Q: What does HSE12 give for Cd1 Cu4 Zr1 (F$\bar{4}$3m, #216) (lattice parameters set to ZrCu$_{4}$Zn values)?
A: The calculated band gap is 0.00 eV.

Task: estimate the r²SCAN result for IrO2 (Pa-3).
Answer: lattice constant a 4.902 Å, density 12.64 g/cm³, mean distance to the nearest neighbour 2.006 Å, shortest distance from Ir to its first shell of neighbours 2.006 Å and longest distance from Ir to its first shell of neighbours 2.006 Å
Experiment gives IrO2 (tetragonal, P42/mnm) a density of 11.7 g/cm³ (298 K).

Task: estimate the MACE-MPA-0 (machine-learned potential) result for Ag1 La2 Li1 O2 Te2 (P$\bar{4}$m2, #115) (remark: without LO-TO splitting).
Answer: top optical phonon 425 cm-1

Q: What does GGA-PBEsol give for Ba3SnBr2 (Immm)?
A: The density of states within about 0.2 eV of the Fermi level is 0.332 states/eV per atom.

Q: What does r²SCAN+SOC give for Au2 Cr1 (I4/mmm, #139)?
A: The net moment is 0.00 μB/atom.

Task: estimate the GGA-PBEsol result for Bi2 Hf1 P2 Ti3 (P3m1, #156).
Answer: reflectance at 589 nm 47.81 %, refractive index at 589 nm 3.452, extinction coefficient at 589 nm 2.576, refractive index at 193 nm 1.446, extinction coefficient at 193 nm 2.331 and lowest optical phonon at the zone centre (negative if imaginary) 70.88 cm⁻¹

Q: What does HSE06+D3 give for 1T-HfSe$_{2}$ (ε_[0001] = +3%, uniaxial)?
A: The calculated smallest direct gap is 2.242 eV, the hole mass (harmonic mean over directions) is 0.266 m_e, the energy relative to the unstrained cell is 1.170 meV/atom and the uniaxial stress, positive in tension is 0.542 GPa.
When unstrained HfSe2 (1T, P-3m1) is measured, the smallest direct gap is 2.02 eV (reflectivity).

Q: What does r²SCAN+rVV10 give for Al1 Ga2 N4 Sc1 (Pm, #6)?
A: The calculated smallest direct gap is 3.168 eV.